First-principles data

Li2CdSiS2Se2 (space group Cc), +0.75% biaxial strain in the (001) plane
functional: DFT-HSE06
calculated smallest direct gap: 2.993 eV

C32H30O8S2 (space group P-1), at a pressure of 1 GPa
functional: rVV10
calculated band gap: 0.69 eV

barium lanthanum oxide Ba2La2O5 (space group P4/mmm)
functional: DFT (LDA)
volume: 19.6 Å³ per atom

Pd-Zn compound PdZn4 (space group Immm)
functional: r²SCAN+SOC
remark: doubtful: it includes the strain energy of another functional's geometry
formation energy: -0.24 eV per atom

MgTe (space group F-43m), -0.5% biaxial strain in the (110) plane
functional: GW (G0W0 from PBE)
calculated smallest direct gap: 3.704 eV
experiment: unstrained MgTe (F-43m): band gap 3.6 eV

ordered Sn0.5Ge0.5O2 (space group I-4)
functional: MACE-MPA-0 (machine-learned potential)
volume: 19.9 Å³ per atom

Sn3NO4F3 (space group R3)
functional: SevenNet-l3i5 (machine-learned potential)
shear modulus (Hill average): 3.05 GPa
Young's modulus (Hill average): 8.32 GPa
elastic constant C11: 12.56 GPa
elastic constant C12: 10.50 GPa
elastic constant C13: 2.97 GPa
elastic constant C33: 34.71 GPa

Co-Fe-Ni compound CoFe2Ni5 (space group Cmmm)
functional: DFT (LDA)
magnetic moment: 1.24 μB per atom

Al2Ge2O7 (space group C2/m), at 9 GPa
functional: vdW-DF3-opt2
calculated smallest direct gap: 4.127 eV

Ga7As4Sb3 (space group R3), using the In7As4Sb3 cell parameters
functional: DFT-PBEsol
elastic constant C44: 23.79 GPa
Poisson's ratio (Hill average): 0.027
longitudinal speed of sound in a polycrystal: 3.431 km/s
transverse speed of sound in a polycrystal: 2.392 km/s
elastic Debye temperature: 246.8 K

SrCd2F6 (space group C2/m)
functional: DFT-r2SCAN
volume: 17.3 Å³ per atom

Ag-Au-Sn compound AgAu2Sn4 (space group R-3m)
functional: DFT-HSE06
calculated band gap: 0.00 eV

titanium carbide Ti6C (space group P-31m)
functional: HISS
bulk modulus: 154 GPa

Al2STe2 (space group Imm2)
functional: BLYP
remark: without LO-TO splitting
highest zone-center phonon: 438 cm⁻¹

In3GaP3Sb (space group Amm2)
functional: DFT-HSE06
calculated band gap: 0.84 eV

Ti-Ta-Co-Al compound TiTaCo2Al4 (space group Pmm2), +1.5% biaxial (010) strain at constant perpendicular cell length
functional: vdW-DF-C09
density of states within about 0.2 eV of the Fermi level: 0.444 states/eV per atom